At the r2SCAN+rVV10 level, orthorhombic YMgScSe4 (Imma) shows a volume of 26 Å³ per atom.
At the r2SCAN+rVV10 level, hexagonal CsMgCl3 (P63/mmc) shows a volume of 27 Å³ per atom.
At the r2SCAN level, Ba2TiO4 (I4/mmm) shows a volume of 15 Å³ per atom. When Ba2TiO4 (P21/c) is measured, the volume is 17.65 Å³/atom (diffraction).
According to r2SCAN, tetragonal CaCuN (P42/mmc) has a volume of 15 Å³ per atom.
At the r2SCAN level, monoclinic AgPdF3 (P21/m) shows a volume of 14 Å³ per atom.
According to r2SCAN+rVV10, tetragonal Sr4As2O (I4/mmm) has a volume of 27 Å³ per atom.
At the r2SCAN level, monoclinic SrTi2O5 (C2) shows a volume of 12 Å³ per atom. As measured, SrTi2O5 (Cmm2) has a volume of 24.65 Å³/atom (diffraction).
At the r2SCAN level, hexagonal YbGa2 (P63/mmc) shows a volume of 20 Å³ per atom. In the lab, it shows a volume of 20.60 Å³/atom (293 K, diffraction).